Calculated properties

According to MACE-MPA-0 (machine-learned potential), Co2 Ru1 Si6 (#164) has a volume of 13.7 Å³ per atom.

According to DFT (LDA), ordered Sn0.5Ge0.5Se (#123) has a volume of 23.6 Å³ per atom.

According to DFT-PBEsol, CaCo2Zn9 (P6/mmm) (-1.2% biaxial strain in the (0001) plane) has a volume of 14.5 Å³ per atom.

At the DFT-r2SCAN level, Al1 Cl6 Cs2 Na1 (#225) shows a volume of 27.1 Å³ per atom.

According to DFT-PBE, La1 O3 Sc1 (#161) has a volume of 13.7 Å³ per atom. In the lab, La1 O3 Sc1 (Pnma) shows a volume of 13.31 Å³/atom (diffraction).

At the DFT-r2SCAN level, Al1 As3 Ga3 P1 (#8) (+2.4% equibiaxial strain in (010)) shows a volume of 22.9 Å³ per atom.

According to GFN1-xTB (tight binding), S3 Se1 Ti1 W1 (#156) (remark: doubtful: it relaxed to a cell whose proportions differ from the given one's by over 8%) has a volume of 17.3 Å³ per atom.

According to DFT-PBE, Pb3 Se2 Sn2 Te3 (#107) (under an applied pressure of 4 GPa) has a volume of 29.9 Å³ per atom.

According to DFT-PBE, Mg10TlIn (C2) (-2.4% biaxial strain in the (001) plane) has a volume of 22.6 Å³ per atom.

At the MACE-MPA-0 (machine-learned potential) level, Ag1 In1 O1 (#67) shows a volume of 20.3 Å³ per atom.

According to GFN1-xTB (tight binding), Ge1 N4 Si2 (#11) (+1% equibiaxial strain in (001)) has a volume of 12.0 Å³ per atom.

At the PBE+D3 level, hexagonal Li3Sb (under an applied pressure of 3 GPa) shows a volume of 17.6 Å³ per atom. Experiment gives Li3Sb (P63/mmc) at ambient pressure a volume of 19.88 Å³/atom (diffraction).

At the SevenNet-0 (machine-learned potential) level, Ge4 Ni1 Ru1 (#166) (+1% equibiaxial strain in (11-20)) shows a volume of 16.7 Å³ per atom.

At the DFT-r2SCAN level, Ag1 S2 Zr1 (#160) shows a volume of 19.5 Å³ per atom.

According to DFT (LDA), Mn1 N1 P1 V1 (#9) (-1.6% equibiaxial strain in (001)) has a volume of 10.4 Å³ per atom.

According to DFT-r2SCAN, Au1 In1 (#225) has a volume of 23.0 Å³ per atom.

According to rev-vdW-DF2, Ge2 Sb1 Sc1 Te5 (#156) (+3% equibiaxial strain in (0001)) has a volume of 30.2 Å³ per atom.

At the DFT-PBEsol level, C1 Ge1 Si1 Sn1 (#156) (under an applied pressure of 16 GPa) shows a volume of 15.9 Å³ per atom.

At the DFT-PBE level, Al2 Ga3 In1 N3 P3 (#157) shows a volume of 16.3 Å³ per atom.

According to DFT-PBEsol, Nb1 O8 Ti1 V2 (#6) has a volume of 16.4 Å³ per atom.

At the GFN1-xTB (tight binding) level, ordered Si0.5Ge0.375Sn0.125 (#6) (+1.5% equibiaxial strain in (100)) shows a volume of 24.2 Å³ per atom.

According to DFT (LDA), ordered Ge0.5Si0.5O2 (#5) has a volume of 14.3 Å³ per atom.

At the DFT-PBE level, As1 F1 Hg2 (#160) (under an applied pressure of 3 GPa) shows a volume of 20.5 Å³ per atom.

At the DFT-PBEsol level, willemite-II Si3N4 (ε_[111] = -1.5%, uniaxial) shows a volume of 9.5 Å³ per atom. In experiments on unstrained Si3N4 (P63/m), the volume is 10.40 Å³/atom (295 K, diffraction).